hafnium nickel tin half-Heusler (-3% uniaxial strain along [111]) was studied in PBE, where its cell volume per atom equals 19 Å3/atom. Experiment gives unstrained HfNiSn (F-43m) a volume of 18.76 Å³/atom (diffraction).

Within PBE, rock-salt lithium bromide is found to have a cell volume per atom of 21 Å3/atom. Measurements on it find a volume of 20.81 Å³/atom (diffraction).

AgNa4Cl5 (Immm) was studied in PBE, where its cell volume per atom equals 23 Å3/atom.

SnZn2GeO6 (R3) was studied in SevenNet-l3i5 (machine-learned potential), where its cell volume per atom equals 11 Å3/atom.